* strontium gallate (P2₁/c): HSEsol cell parameter a 8.318 Å, lattice constant b 8.922 Å, cell length c 10.612 Å, lattice parameter β 94.11 °
* YAG (yttrium aluminum garnet), with r2SCAN cell and atomic positions: mBJ calculated E_gap 6.20 eV [experiment: optical gap = 6.9 eV (295 K, host exciton peak)]
* Rb₂AgVS₄ (Fddd): PBE atomic volume 29.8 Å^3/atom [experiment: volume = 28.16 Å³/atom (diffraction)]
* rutile MgF2 (P42/mnm): optB88-vdW cell parameter a 4.655 Å, cell length c 3.073 Å [experiment: a = 4.621, c = 3.053 Å]
* Heusler Ni2HfAl (Fm-3m): optB88-vdW spin magnetic moment of Ni 0.00 μB
* zirconium trisulfide (P2₁/m): rev-vdW-DF2 (remark: without LO-TO splitting) ω_max(Γ) 504 cm-1 [experiment: highest zone-centre phonon = 530 cm⁻¹ (Raman)]
* K4Ge(P2S6)2 (C2/c): r2SCANh calculated minimum vertical gap between the valence and conduction bands 3.30 eV
* wurtzite aluminum nitride: B3LYP total (electronic + ionic) dielectric constant 8.2 [experiment: static permittivity = 8.9 (hexagonal, at 1 MHz)]
* NaCl-type cesium fluoride: vdW-DF3-opt2 atomic volume 26.6 Å^3/atom [experiment: volume = 27.11 Å³/atom (diffraction)]
* iodine chloride (P2₁/c): vdW-DF-cx cell parameter a 11.862 Å, lattice constant b 4.263 Å, cell length c 11.747 Å, lattice parameter β 116.26 °
* σ-Ta₂Al: optB86b-vdW formation enthalpy -0.24 eV per atom [experiment: formation enthalpy = -34.2 kJ/mol (298 K, Knudsen effusion mass spectrometry)]
* Cs2AgVS4 (Fddd): r2SCAN cell parameter a 5.845 Å, lattice constant b 14.144 Å, cell length c 24.481 Å [experiment: a = 5.846, b = 13.943, c = 24.241 Å (on the paper's own axes)]
* daubréelite (iron chromium sulfide): PBE+D3 (remark: D3 may have made this false) spin magnetic moment of Fe 2.90 μB, spin magnetic moment of Cr 2.55 μB [experiment: ordered moment = 4.2 μB (powder, for Fe, neutron diffraction), ordered moment = 2.64 μB (for Cr, at 4 K, by neutron diffraction, on a powder)]
* NGO (Pnma): HSE06 (remark: the highest polar mode's) zone-center transverse-optic mode frequency ω_TO 594 cm-1
* spinel cadmium chromium sulfide (Fd3̄m): B3LYP calculated E_gap 2.31 eV [experiment: optical gap = 1.6 eV (spinel, 300 K, approximate)]
* argyrodite (Ag₈GeS₆): PBE+D3 formation enthalpy -0.14 eV per atom [experiment: formation enthalpy = -287.9 kJ/mol, or -0.1989 eV/atom (powder, 298 K, EMF with Ag4RbI5 solid electrolyte)]
* YAB (YAl3(BO3)4) (R32): BEEF-vdW longitudinal wave velocity v_l 9.04 km s⁻¹, shear wave velocity 4.82 km s⁻¹, Θ_D 755 K [experiment: Debye temperature = 820 K (calorimetric, approximate value, from 1.5-25 K data, specific heat)]
* Cu₃SbSe₄ (I4̄2m): PBEsol formation enthalpy -0.15 eV per atom [experiment: formation enthalpy = -178 kJ/mol (at 298 K, by electromotive force measurements)]
* beta-sodium tetrahydroborate (P4₂/nmc): r2SCANh (remark: in the model cell's axes, which needn't be the real crystal's) elastic modulus C11 44.1 GPa, elastic modulus C12 7.5 GPa, elastic modulus C13 12.1 GPa, elastic modulus C33 49.2 GPa, elastic modulus C44 9.9 GPa, elastic modulus C66 8.7 GPa
* pyrophanite (MnTiO3) (R-3): RPBE (remark: the highest of several in any direction) ω_LO(q → 0) 658 cm-1
* Be2(BO3)(OH) (Pbca): BLYP total (electronic + ionic) dielectric constant 4.8
* B20 MnSi (P213): OFR2 net magnetic moment μ 0.50 μ_B/atom [experiment: saturation moment per atom = 0.2 μB (below Curie temperature)]
* Na₂CdGe₂S₆ (Cc): HSEsol calculated E_gap 3.43 eV
* Nb₂AlC MAX phase: BEEF-vdW isotropic shear modulus 116 GPa, isotropic Young's modulus 285 GPa, ν (polycrystalline) 0.231, elastic modulus C11 313 GPa, elastic modulus C12 94.6 GPa, elastic modulus C13 119 GPa [experiment: shear modulus = 117 GPa (polycrystal, ultrasonic speeds of sound), Young's modulus = 286 GPa (polycrystal, ultrasonic speeds of sound), Poisson's ratio = 0.21]